Computed values

| Crystal | Space group | Case | Method | Remark | Result | experiment |
|---|---|---|---|---|---|---|
| VTi<sub>2</sub>B<sub>6</sub> | #191 | - | r2SCAN meta-GGA | - | phonon contribution to the basal-plane electrical resistivity at 300 K 7.160 μΩ·cm; phonon contribution to the c-axis resistivity at 300 K 7.018 μΩ·cm; electron-phonon interaction constant lambda 0.244; electron mean free path λ (300 K) 14.97 nm | - |
| RbKO2 | C2/c | +2.25% uniaxial strain along [001], other dimensions held | r2SCAN meta-GGA | - | softest optical mode frequency at q = 0 (negative if unstable) 65.50 cm⁻¹ | - |
| CdPb<sub>6</sub>STe<sub>6</sub> | #160 | - | DFT-LDA | - | CBM effective mass 0.14 mₑ | - |
| Al<sub>4</sub>Cu<sub>5</sub>Hf | #123 | - | SevenNet-0 (machine-learned potential) | doubtful: it relaxed to a cell whose proportions differ from the given one's by over 8% | formation enthalpy -0.22 eV per atom | - |
| HfCa<sub>6</sub>Se<sub>7</sub>S | #107 | - | MACE-MPA-0 (machine-learned potential) | - | average volume per atom 27.4 Å³/atom | - |
| GeSi<sub>5</sub> | #156 | (0001) in-plane biaxial strain of -0.75% | PBEsol on HSE06 bands+SOC | - | orientation-averaged mobility of holes at 300 K 1454 cm²/Vs; 300 K average hole mobility in the plane of the applied strain 1924 cm²/Vs; hole mobility μ<sub>h</sub> normal to the plane of strain at 300 K 513.7 cm²/Vs | - |
| CuSe2 | P63/mmc | - | r²SCAN+SOC | - | density of states within about 0.2 eV of the Fermi energy 0.500 states/eV per atom | - |
| MnNb2O6 | C2/m | - | HSE06 hybrid DFT | - | lattice constant a 9.880 Å; unit cell dimension b 3.766 Å; c lattice constant 6.799 Å; D<sub>calc</sub> 4.886 g/cm^3; average nearest-neighbor distance ⟨d<sub>NN</sub>⟩ 1.874 Å; conventional unit cell angle β 115.2 degrees | MnNb2O6 (manganocolumbite, Pbcn): density 5.28 g/cm³ |
| PbSi3CGe3 | Pmm2 | - | GGA-PBEsol | - | formation enthalpy 0.29 eV per atom | - |
| K3P | P63/mmc | - | TM | - | theoretical bandgap 0.24 eV | - |
| HfNi6Sb | P4/mmm | - | HSE06 hybrid DFT | - | density of states within about 0.2 eV of the Fermi energy 0.295 states/eV per atom | - |
| VRh | P4/mmm | - | HSE06 hybrid DFT | - | average volume per atom 13.2 Å³/atom | volume 13.58 Å³/atom (diffraction) |
| InCuTiMg | #99 | - | GGA-PBEsol | - | density of states within about 0.2 eV of the Fermi energy 0.782 states/eV per atom; mean Fermi velocity ⟨v<sub>F</sub>⟩ 2.692 10⁵ m/s; G<sub>VRH</sub> 42.39 GPa; Young's modulus (Voigt–Reuss–Hill average) 108.5 GPa; stiffness matrix element C11 127.3 GPa; stiffness matrix element C12 59.72 GPa | - |
| Zn<sub>2</sub>HgS<sub>2</sub>Te | #44 | - | GGA-PBEsol | - | incompressibility 62 GPa | - |
| RbBa2O6At | R-3 | - | GGA-PBEsol | - | CBM effective mass 0.69 mₑ | - |
| SrPbF6 | R-3m | - | PET-MAD-S 1.6+D3(BJ) (machine-learned potential) | - | softest optical mode frequency at q = 0 (negative if unstable) -106.8 cm⁻¹ | - |
| GaPrSe<sub>2</sub> | #6 | - | r2SCAN meta-GGA | - | average volume per atom 24.0 Å³/atom | - |
| HP1-SiS<sub>2</sub> | #14 | +2.4% uniaxial strain parallel to [010] | r2SCAN meta-GGA | - | theoretical bandgap 3.66 eV | - |
| KHI<sub>2</sub> | #140 | (001) in-plane biaxial strain of -1.5% | PET-OMat-S (machine-learned potential) | - | average volume per atom 36.3 Å³/atom | - |
| InGaAl₄P₂Bi₄ | Cm | - | PET-OMat-S (machine-learned potential) | - | incompressibility 46 GPa | - |
| MoSTe | #160 | (0001) in-plane biaxial strain of -1% | r²SCAN+D3(BJ) | - | theoretical direct band gap 1.624 eV | - |
| CaZnPH | R-3m | - | N12 | - | average volume per atom 16.0 Å³/atom | - |
| GaKGe | #194 | - | WC | - | formation enthalpy -0.24 eV per atom | - |
| ordered Zn<sub>0.75</sub>Cd<sub>0.25</sub>S | #215 | - | SevenNet-l3i5 (machine-learned potential) | - | average volume per atom 21.6 Å³/atom | - |
| CsHSe | #2 | - | GGA-PBEsol | - | average volume per atom 32.4 Å³/atom | - |
| B<sub>3</sub>N<sub>2</sub>As | #155 | - | DFT-LDA | - | theoretical direct band gap 1.554 eV | - |
| MoNiO<sub>3</sub> | #148 | - | r2SCAN meta-GGA | - | density of states within about 0.2 eV of the Fermi energy 0.301 states/eV per atom; spin polarization near the Fermi level 76.54 %; maximum atom-resolved spin moment 1.489 μ_B | - |
| ZnSnTe<sub>2</sub> | #160 | pressurized to 1 GPa | HSE06 hybrid DFT | - | theoretical direct band gap 0.681 eV | - |
| Zn<sub>3</sub>BeSTe<sub>3</sub> | #160 | - | PBEsol+U+SOC | - | theoretical bandgap 1.11 eV | - |
| A15 V<sub>3</sub>Ge | - | shear strain of +2.4% between the [001] and [110] directions | HSEsol | - | density of states within about 0.2 eV of the Fermi energy 0.900 states/eV per atom; energy relative to the unstrained structure -0.477 meV/atom; tangential stress 0.946 GPa | - |
| LiH<sub>2</sub>N | #8 | - | DFT-LDA | - | theoretical bandgap 2.41 eV | - |
| Pb<sub>2</sub>BeMgAs<sub>4</sub> | #82 | - | rSCAN | - | average volume per atom 26.2 Å³/atom | - |